At the r²SCAN level, Cs4MoO5 in C2 shows a density ρ of 5.00 g/cm^3 and an E_coh of 4.23 eV/atom.

At the r²SCAN level, CeNiSi2 in Cmcm shows a maximum on-site magnetic moment of 0.64 μB, a spontaneous magnetization of 0.00 T, an absolute DOS spin polarization at EF of 0.0 % and a magnetic energy difference ΔE = E_other − EFM (lowest-energy other order) of -14 meV per magnetic atom.

At the r²SCAN level, LuYHg2 in Fm-3m shows a calculated bandgap energy of 0.00 eV.

According to HSE, PbTe in P63/mmc has a calculated bandgap energy of 0.88 eV. Experiment gives PbTe (rock salt, Fm-3m) a band gap of 0.32 eV (300 K, earlier experiment).

According to r2SCAN+rVV10, K2PtBi2 in Cmcm has a solar absorptance of a flat surface of 62 %.

According to r2SCAN+rVV10, RePt6Cu2 in P-3m1 has a hyperbolic window width ΔE of 0.00 eV, a CIE 1976 a,b chroma of 2, a L* colour parameter of 86, a colour coordinate a* of 1, a colour coordinate b* of 2 and a minimum plasma frequency over polarization directions of 3.67 eV.

At the HSE level, NbSeS3 in P-1 shows a calculated bandgap energy of 1.41 eV.

According to r2SCAN+rVV10 with independent particles and HSE06's gap, at long wavelengths, NbOCl2 in C2 has a static birefringence Δn (IPA) of 0.483 and a n(0) (IPA) of 2.27.

According to r2SCAN+rVV10, BaTe in Pm-3m has a conduction-band effective mass of 0.35 m₀.

According to r²SCAN, BaGe2 in P-3m1 has a hyperbolic window width ΔE of 0.00 eV, a CIE 1976 a,b chroma of 4, a L* colour parameter of 73, a colour coordinate a* of 2, a colour coordinate b* of -3 and a minimum plasma frequency over polarization directions of 1.04 eV.

According to r²SCAN, KTaMo2O9 in Cm has a density ρ of 4.86 g/cm^3, an energy above the convex hull of competing phases of 3 meV atom⁻¹ and an E_coh of 5.94 eV/atom.

At the r2SCAN+rVV10 level, K2Ag3BH4 in P3 shows a density ρ of 3.67 g/cm^3, an energy above the convex hull of competing phases of 70 meV atom⁻¹, an E_coh of 2.91 eV/atom and an electronic DOS g(EF) of 0.14 per eV per atom.

At the GW (G0W0@r2SCAN) level, NaBa4B3P6 in Im-3m (start: r²SCAN) shows a calculated bandgap energy of 2.63 eV.

According to HSE, Ag2HgSiTe4 in P-42m has a calculated bandgap energy of 0.50 eV.

At the r2SCAN+D4 level, Y4O5Cl2 in R-3m shows a net spin moment of 0.00 μB per atom.

At the a learned potential, Reuss's bound at 300 K, on a structure that the potential relaxed and DFT didn't level, CaCd3Ge4P8 in P-4 shows a KR (300 K, MLIP) of 71.1 GPa.